2H-Te$_2$V in P6$_3$/mmc
functional: DFT-HSE06
largest atomic spin magnetic moment: 1.493 Bohr magnetons

Ba$_3$CoN$_2$O in P4/mmm
functional: LAK
largest atomic spin magnetic moment: 2.312 Bohr magnetons

Ca2FeO3 in P-3m1
functional: DFT-r2SCAN
largest atomic spin magnetic moment: 3.615 Bohr magnetons

CaF$_6$Mn in R$\bar{3}$m
functional: DFT-HSE06
largest atomic spin magnetic moment: 2.647 Bohr magnetons

F$_6$LiRu in P312, ε$_{biax}$ = -1.2% in the (0001) plane
functional: DFT-HSE06
largest atomic spin magnetic moment: 1.891 Bohr magnetons
energy relative to the unstrained structure: 0.670 meV atom⁻¹
mean in-plane stress σ$_∥$ (positive = tensile): -0.795 GPa

AsFeInN in R3m
functional: PBEsol+SOC
largest atomic spin magnetic moment: 2.217 Bohr magnetons
largest single-atom μ$_{orb}$ (magnitude): 0.084 Bohr magnetons

CrF$_6$Y in Fm$\bar{3}$m
functional: DFT-r2SCAN
largest atomic spin magnetic moment: 2.546 Bohr magnetons

S$_2$Se$_2$SnV in P$\bar{3}$m1
functional: HSEsol
largest atomic spin magnetic moment: 1.414 Bohr magnetons

F$_6$FeRb in R$\bar{3}$m, fixed RbRuF$_6$ cell
functional: DFT (LDA)
largest atomic spin magnetic moment: 2.304 Bohr magnetons

FeF4 in Cmmm, +1.5% uniaxial strain along [100], other dimensions held
functional: DFT (LDA)
remark: not the ground state
largest atomic spin magnetic moment: 3.086 Bohr magnetons

MoO$_3$Y in Pnma, +2.4% [001] uniaxial strain
functional: MS-PBEl
remark: not the ground state
largest atomic spin magnetic moment: 2.440 Bohr magnetons

CuO$_6$V$_2$ in P$\bar{1}$
functional: rMS-RPBEl
largest atomic spin magnetic moment: 0.624 Bohr magnetons
experimental value: ordered moment 0.7 μB (triclinic, for Cu, 0 K, powder neutron diffraction with NMR extrapolation)